C5H16ClN2O4PPd (P-1): calculated and measured properties

### Volume
| source | value | notes |
|---|---|---|
| expt. | 9.53 Å³/atom | 100 K, diffraction |
| r²SCAN+rVV10 | 9.25 Å³/atom | calculated |